compound & space group & system & method & remark & result & experiment \\
\hline
NbNi6Ge6 & P6/mmm & - & DFT (PBEsol) & - & ΔE$_{f}$ -0.37 eV per atom & - \\
cubic perovskite BTO & - & -2.4% biaxial strain in (001), no Poisson relaxation & rigid-ion Morse (force field) & - & strain energy 17.96 meV/atom; mean in-plane normal stress in the tension-positive convention -9.989 GPa & - \\
ordered Hf$_{1.5}$Ti$_{1.5}$Ru$_{2}$Ir & P4/mmm, no. 123 & - & HSEsol & - & calculated energy band gap 0.00 eV & - \\
VMoPt$_{4}$ & Pmmm, no. 47 & - & revTPSS & doubtful: it includes the strain energy of another functional's geometry & ΔE$_{f}$ -0.47 eV per atom & - \\
Sn$_{3}$ZnS$_{4}$ & Pm$\bar{3}$m, no. 221 & - & DFT (r2SCAN) & - & calculated energy band gap 0.00 eV & - \\
2H-tungsten telluride & P6$_{3}$/mmc, no. 194 & under uniaxial strain of +1.5% in the [11$\bar{2}$0] direction & r²SCAN+rVV10 & - & calculated energy band gap 0.96 eV & WTe2 (1T', 6-layer polytype): band gap = 0.06 eV (quantum spin Hall monolayer on bilayer graphene/6H-SiC, scanning tunneling spectroscopy) \\
Rb2CuAuCl2Br4 & I4/mmm & - & hybrid DFT (HSE06) & - & calculated lowest direct band-gap energy E$_{dir}$ 1.230 eV & - \\
CaCu$_{6}$Ge$_{2}$ & P4/mmm, no. 123 & - & hybrid DFT (HSE06) & - & V/N 15.2 A^3/atom & - \\
C$_{10}$H$_{24}$N$_{2}$NiO$_{6}$ & C2, no. 5 & external pressure of 1 GPa & HISS & - & net spin moment 0.05 μB/atom & - \\
UPtPb & P$\bar{6}$2m, no. 189 & - & PET-OMat-S (machine-learned potential) & without LO-TO splitting & maximum zone-center phonon frequency (no LO-TO splitting) 134 cm-1 & - \\
RbKSrCr$_{2}$O$_{8}$ & R3m, no. 160 & biaxial ε$_{∥}$ = +4.5%, (0001) plane & DFT (PBEsol) & - & effective mass of electrons 2.84 mₑ & - \\
Sr$_{2}$OTe & P4/nmm, no. 129 & external pressure of 4 GPa & hybrid DFT (HSE06) & - & lowest photon energy hν with α ≥ 10 μm⁻¹ 3.905 eV; reflectivity at 589 nm 15.41 %; real refractive index (589 nm) 2.292; k at 589 nm 0.000; real refractive index (193 nm) 2.487; k at 193 nm 1.310 & - \\
Ca$_{2}$ZnSb$_{2}$ & C2/m, no. 12 & biaxial ε$_{∥}$ = +1%, (010) plane & DFT (r2SCAN) & doubtful: the gap is so narrow that the bands may be crossed or inverted & calculated lowest direct band-gap energy E$_{dir}$ 0.173 eV & - \\
Nb$_{5}$W$_{4}$Cr & P4/mmm, no. 123 & - & DFT (PBEsol) & - & V/N 16.1 A^3/atom & - \\
Zr$_{2}$AgNi$_{3}$In$_{2}$ & P$\bar{4}$m2, no. 115 & under uniaxial strain of -3% in the [001] direction & DFT (r2SCAN) & - & ⟨ε$_{⊥}$⟩ 1.274 % & - \\
KLi$_{2}$IrH$_{6}$ & P$\bar{3}$m1, no. 164 & - & DFT (PBEsol) & - & min. optical phonon freq. at Γ (imag. as negative) -338.5 cm-1; one-third of the trace of the high-frequency dielectric tensor 3.087; mean long-wavelength refractive index 1.757; double refraction (n$_{e}$ − n$_{o}$) -0.174 & - \\
VTiAs$_{2}$ & Pmc2$_{1}$, no. 26 & - & MACE-MPA-0 (machine-learned potential) & - & min. optical phonon freq. at Γ (imag. as negative) 49.93 cm-1 & - \\
CaCu$_{4}$In$_{2}$Sn & R$\bar{3}$m, no. 166 & - & DFT (PBEsol) & - & density of states within about 0.2 eV of the Fermi energy 0.395 states/eV per atom; polycrystalline shear modulus in the Voigt-Reuss-Hill approximation 11.74 GPa; Hill-averaged Young's modulus 33.01 GPa; elastic constant C$_{11}$ 120.8 GPa; elastic constant C$_{12}$ 74.57 GPa; elastic constant C$_{13}$ 32.00 GPa & - \\
Zr$_{2}$TaVGe$_{2}$ & Immm, no. 71 & - & MACE-MPA-0 (machine-learned potential) & - & polycrystalline shear modulus in the Voigt-Reuss-Hill approximation 69.24 GPa; Hill-averaged Young's modulus 178.6 GPa; Poisson's ratio (Hill) 0.290; v$_{L}$ (polycrystal) 5.198 km s⁻¹; v$_{t}$ (polycrystal) 2.828 km s⁻¹; Θ$_{D}$ (elastic) 359.1 K & - \\
MgBeSi$_{2}$As$_{4}$ & I$\bar{4}$, no. 82 & biaxial ε$_{∥}$ = -1%, (001) plane & MN15 & - & calculated energy band gap 2.99 eV & - \\
AuScO$_{2}$ & R$\bar{3}$m, no. 166 & - & PBEsol+U & - & harmonic average of the effective mass of holes over crystal directions 0.351 mₑ & - \\
Hf$_{3}$Fe$_{4}$Sn & R$\bar{3}$m, no. 166 & - & DFT (LDA) & doubtful: it includes the strain energy of another functional's geometry & ΔE$_{f}$ -0.36 eV per atom & - \\
Sc$_{2}$Se$_{2}$Te & Immm, no. 71 & biaxial ε$_{∥}$ = +1%, (001) plane & DFT (PBEsol) & - & V/N 26.1 A^3/atom & - \\
HgAlGaSe$_{2}$Te$_{2}$ & C2, no. 5 & - & DFT (PBEsol) & - & harmonic average of the effective mass of holes over crystal directions 0.216 mₑ & - \\
C18H12N2Se2 & C2 & - & r²SCAN+D3(BJ) & - & ΔE$_{f}$ 0.05 eV per atom & - \\
CoNi$_{2}$Cu$_{2}$Al$_{5}$ & P4mm, no. 99 & - & hybrid DFT (HSE06) & - & min. optical phonon freq. at Γ (imag. as negative) 90.14 cm-1 & - \\
C$_{6}$H$_{7}$FO$_{3}$ & P1, no. 1 & external pressure of 1 GPa & HSE06+D3 & - & V/N 7.8 A^3/atom & C6H7FO3 (P1) at ambient pressure: volume = 8.39 Å³/atom (150 K, diffraction) \\
LiCu3 & Pm-3m & - & rev-vdW-DF2 & - & V/N 11.9 A^3/atom & - \\
Pb5BeS3Se3 & P3m1 & - & DFT (PBEsol) & - & V/N 30.5 A^3/atom & - \\
Au2InBi2 & P21/m & - & DFT (PBEsol) & - & unit-cell edge length a 5.797 Å; cell parameter along the b axis 4.515 Å; c lattice constant 9.804 Å; density ρ 11.99 g/cm3; mean nearest-neighbour (NN) spacing 2.819 Å; conventional unit cell angle β 90.50 degrees & - \\
BaFeSb$_{2}$O$_{6}$ & R3, no. 146 & - & vdW-DF-C09 & doubtful: it relaxed to a cell whose proportions differ from the given one's by over 8% & ΔE$_{f}$ -1.67 eV per atom & - \\
MgV$_{2}$O$_{5}$ & Cmcm, no. 63 & under uniaxial strain of +1.2% in the [001] direction & DFT (PBEsol) & doubtful & effective mass of electrons 2.24 mₑ & - \\